Task: estimate the DD-r2SCANH result for a neutral tellurium monovacancy (site 6 of 6) in ordered Cd0.25Zn0.75S0.25Te0.75 (space group Pm, No. 6) (32 atoms per supercell).
Answer: calculated largest eigenvalue gap in the neighborhood of the Fermi level 2.065 eV and calculated E_LUMO − E_HOMO 2.065 eV

Task: estimate the rVV10 result for hydrogen on the oxygen site (6-fold site) in hexagonal yttrium oxide (space group P-3m1, No. 164) (x_H = 11.1%).
Answer: calculated largest eigenvalue gap in the neighborhood of the Fermi level 3.646 eV and calculated E_LUMO − E_HOMO 0.000 eV
As measured, undoped Y2O3 (Ia-3) has an optical gap of 5.61 eV (polycrystal, Tauc analysis of the UV absorption edge).

Q: What does HSE06 give for a neutral indium monovacancy (site 3 of 4) in ordered In0.5Ga0.125Al0.375Sb (space group P1, No. 1) (32 atoms per supercell)?
A: The calculated largest eigenvalue gap in the neighborhood of the Fermi level is 0.648 eV and the calculated E_LUMO − E_HOMO is 0.000 eV.

Task: estimate the SOGGA result for Pb substituting for Al in 2H-CuAlO2 (space group P63/mmc) (25% Pb).
Answer: calculated largest eigenvalue gap in the neighborhood of the Fermi level 0.381 eV and calculated E_LUMO − E_HOMO 0.000 eV

Q: What does r2SCAN give for neutral hydrogen at an interstitial site in Al3PO7 (space group R3m, No. 160) (33 atoms per supercell)?
A: The calculated largest eigenvalue gap in the neighborhood of the Fermi level is 6.031 eV and the calculated E_LUMO − E_HOMO is 0.000 eV.

Task: estimate the HSE06 result for hydrogen on the oxygen site (site 2 of 2) in YBiV2O8 (space group I-4m2, No. 119) (x_H = 12.5%).
Answer: calculated largest eigenvalue gap in the neighborhood of the Fermi level 2.892 eV, calculated E_LUMO − E_HOMO 2.892 eV and total spin magnetic moment of the cell 1 Bohr magnetons
As measured, undoped Bi0.5Y0.5VO4 (alloy, I41/amd) has a band gap of 2.7 eV (diffuse reflectance onset).

Q: What does r2SCAN give for phosphorus on the selenium site (site 4 of 8) in a sheet of ordered Hf0.6Zr0.4S0.4Se1.6 (x_P = 6.25%)?
A: The calculated largest eigenvalue gap in the neighborhood of the Fermi level is 0.815 eV and the calculated E_LUMO − E_HOMO is 0.000 eV.

Task: estimate the r2SCAN result for a neutral yttrium monovacancy (next to 2 N and 4 O) in Y3NO3 (space group R-3m, No. 166) (28 atoms per supercell) (remark: doubtful: the moment doesn't fit the electron count, so bands are partly filled on this k-mesh).
Answer: calculated largest eigenvalue gap in the neighborhood of the Fermi level 1.705 eV and calculated E_LUMO − E_HOMO 0.000 eV

Q: What does HSE06 give for a neutral Ca vacancy in CaMgP (space group I4/mmm) (30-atom cell)?
A: The calculated largest eigenvalue gap in the neighborhood of the Fermi level is 0.243 eV and the calculated E_LUMO − E_HOMO is 0.000 eV.

Q: What does r2SCAN give for a neutral magnesium monovacancy (site 1 of 2) in Mg3HfTi2N6 (space group C2/m, No. 12) (48 atoms per supercell)?
A: The calculated largest eigenvalue gap in the neighborhood of the Fermi level is 1.122 eV and the calculated E_LUMO − E_HOMO is 0.000 eV.

Q: What does DD-r2SCANH give for selenium on the phosphorus site (site 5 of 7) in Ga2Al5P7 (space group R3m, No. 160) (1 of 21 replaced)?
A: The calculated largest eigenvalue gap in the neighborhood of the Fermi level is 1.853 eV and the calculated E_LUMO − E_HOMO is 0.000 eV.

Task: estimate the DD-RSH-CAM result for MgScAlO4 (space group Imma, No. 74).
Answer: calculated largest eigenvalue gap in the neighborhood of the Fermi level 7.441 eV and calculated E_LUMO − E_HOMO 7.441 eV

Q: What does r2SCAN+rVV10 give for cobalt on the aluminum site in chalcopyrite silver aluminum selenide (space group I-42d, No. 122) (x_Co = 25%)?
A: The calculated largest eigenvalue gap in the neighborhood of the Fermi level is 0.918 eV and the calculated E_LUMO − E_HOMO is 0.000 eV.
Measurements on undoped AgAlSe2 (chalcopyrite, I-42d) find a band gap of 2.55 eV.

Task: estimate the r2SCAN+D4 result for a neutral Cd vacancy in CdZn3Te4 (space group P-4m2) (32-atom cell).
Answer: calculated largest eigenvalue gap in the neighborhood of the Fermi level 1.647 eV and calculated E_LUMO − E_HOMO 0.000 eV

Q: What does PBEsol0 give for bromine on the fluorine site in KAgZrF6 (space group P312, No. 149) (x_Br = 5.56%)?
A: The calculated largest eigenvalue gap in the neighborhood of the Fermi level is 5.559 eV and the calculated E_LUMO − E_HOMO is 5.559 eV.

Q: What does HSE06 give for N substituting for O (site 1 of 3) in ScAg3As2O8 (space group C2/m) (1 in 16)?
A: The calculated largest eigenvalue gap in the neighborhood of the Fermi level is 1.962 eV, the calculated E_LUMO − E_HOMO is 1.962 eV, the total spin magnetic moment of the cell is 1 Bohr magnetons and the largest local magnetic moment (spin contribution) is 0.654 Bohr magnetons.

Q: What does HSE06 give for iodine on the sulfur site (site 1 of 2) in Cu2ZnGeS2Se2 (space group Pmn21, No. 31) (x_I = 25%)?
A: The calculated largest eigenvalue gap in the neighborhood of the Fermi level is 0.625 eV and the calculated E_LUMO − E_HOMO is 0.000 eV.
Experiment gives Cu2ZnGeS2Se2 (alloy, I-4) a band gap of 1.69 eV (film, external quantum efficiency edge).

Task: estimate the MS-B86bl result for Ga3Al2N5 (space group Imm2).
Answer: calculated largest eigenvalue gap in the neighborhood of the Fermi level 2.735 eV and calculated E_LUMO − E_HOMO 2.735 eV
Experiment gives Al0.4Ga0.6N (alloy, wurtzite, P63mc) a band gap of 4.22 eV (film, 295 K, optical transmission).

Task: estimate the r2SCAN result for ordered Mg0.2Cd0.4Zn0.4Se (space group R3m, No. 160).
Answer: calculated largest eigenvalue gap in the neighborhood of the Fermi level 1.379 eV and calculated E_LUMO − E_HOMO 1.379 eV

Q: What does PBEsol give for germanium on the phosphorus site (site 3 of 4) in In5AlP4As2 (space group Pm, No. 6) (1 of 16 replaced)?
A: The calculated largest eigenvalue gap in the neighborhood of the Fermi level is 0.415 eV and the calculated E_LUMO − E_HOMO is 0.000 eV.

Q: What does HSE06 give for copper on the cadmium site in Cs2CdS2 (space group Ibam, No. 72) (1 of 6 replaced)?
A: The calculated largest eigenvalue gap in the neighborhood of the Fermi level is 1.515 eV, the calculated E_LUMO − E_HOMO is 1.515 eV, the total spin magnetic moment of the cell is 1 Bohr magnetons and the largest local magnetic moment (spin contribution) is 0.513 Bohr magnetons.

Task: estimate the GW (G0W0 from r2SCAN) result for a neutral Al-on-In antisite (site 7 of 7) in In7AlP6As2 (space group R3m) (48-atom cell).
Answer: calculated largest eigenvalue gap in the neighborhood of the Fermi level 1.071 eV and calculated E_LUMO − E_HOMO 1.071 eV

Task: estimate the CAM-B3LYP result for K3OBr (space group P4/mbm).
Answer: calculated largest eigenvalue gap in the neighborhood of the Fermi level 5.062 eV and calculated E_LUMO − E_HOMO 5.062 eV

Task: estimate the HSE06 result for LaAg5F8 (space group I-4m2, No. 119).
Answer: calculated largest eigenvalue gap in the neighborhood of the Fermi level 2.794 eV and calculated E_LUMO − E_HOMO 2.794 eV

Q: What does DD-r2SCANH give for gold on the tantalum site (3-fold site) in hexagonal perovskite Ba5Ta4O15 (1 of 4 replaced)?
A: The calculated largest eigenvalue gap in the neighborhood of the Fermi level is 3.758 eV and the calculated E_LUMO − E_HOMO is 3.758 eV.
Measurements on Ba5Ta4O15 (P-3m1) find a band gap of 4.06 eV (undoped).

Task: estimate the HSE06 result for tantalum on the hafnium site (6-fold site) in HfGeSiN4 (space group Cm, No. 8) (1 of 4 replaced).
Answer: calculated largest eigenvalue gap in the neighborhood of the Fermi level 2.430 eV and calculated E_LUMO − E_HOMO 0.000 eV

Q: What does r2SCAN0 give for barium on the francium site (next to 3 Cl and 3 H) in Fr3HCl2 (space group P-3m1, No. 164) (1 of 12 replaced) (remark: doubtful: the cell, or its vacuum, may be too small for this result)?
A: The calculated largest eigenvalue gap in the neighborhood of the Fermi level is 3.029 eV and the calculated E_LUMO − E_HOMO is 0.896 eV.

Task: estimate the BEEF-vdW result for α-arsenic telluride.
Answer: calculated largest eigenvalue gap in the neighborhood of the Fermi level 0.480 eV and calculated E_LUMO − E_HOMO 0.480 eV
In experiments on it, the band gap is 1.0 eV (monoclinic, 0 K).

Q: What does PBEsol+D3 give for copper on the tin site in 4H-tin disulfide (1 of 8 replaced) (remark: doubtful: the moment doesn't fit the electron count, so bands are partly filled on this k-mesh)?
A: The calculated largest eigenvalue gap in the neighborhood of the Fermi level is 0.376 eV and the calculated E_LUMO − E_HOMO is 0.000 eV.
In the lab, undoped SnS2 (4-layer polytype, P63mc) shows a band gap of 2.22 eV (optical absorption).

Q: What does r2SCAN+rVV10 give for a neutral chlorine monovacancy (next to 1 Mn) in Cs2CuMnCl6 (space group I4/mmm, No. 139) (30 atoms per supercell)?
A: The calculated largest eigenvalue gap in the neighborhood of the Fermi level is 1.864 eV and the calculated E_LUMO − E_HOMO is 0.000 eV.

Task: estimate the HSE06 result for neutral copper at an interstitial site in Ge5Si (space group C2, No. 5) (48 atoms per supercell).
Answer: calculated largest eigenvalue gap in the neighborhood of the Fermi level 0.981 eV and calculated E_LUMO − E_HOMO 0.000 eV

Task: estimate the optB88-vdW result for antimony on the lead site in lead hafnate (space group P21/m, No. 11) (x_Sb = 25%).
Answer: calculated largest eigenvalue gap in the neighborhood of the Fermi level 1.750 eV and calculated E_LUMO − E_HOMO 0.000 eV
Experiment gives undoped PbHfO3 (perovskite, Pbam) a band gap of 3.4 eV (optical measurement).